Simulation summary

## S2 Se2 Sn3 Te2 [P3m1]
optB88-vdW results
volume: 28.3 Å^3/atom

## zinc-blende InP [F-43m]
PBEsol results
volume: 25.4 Å^3/atom
measured: volume 25.03 Å³/atom (diffraction)

## Al2 As1 In3 N4 [R3m], (10-10) plane strained biaxially by -3%
HSE06 results
volume: 15.1 Å^3/atom

## intermetallic TaPd2Al [P4/mmm], (001) plane strained biaxially by +1%
LDA results
volume: 14.6 Å^3/atom

## Pt3Au2Cu [P-3m1], -1% uniaxial strain along [1-100]
r2SCAN results
volume: 15.4 Å^3/atom

## Au3 F2 H4 Li3 [Cm]
r2SCAN results
volume: 11.5 Å^3/atom

## Zr2S3Te [P3m1], +0.5% biaxial strain in the (0001) plane
r²SCAN+rVV10 results
volume: 25.0 Å^3/atom

## intermetallic LiTiPtTl [F-43m]
r2SCAN results
volume: 16.3 Å^3/atom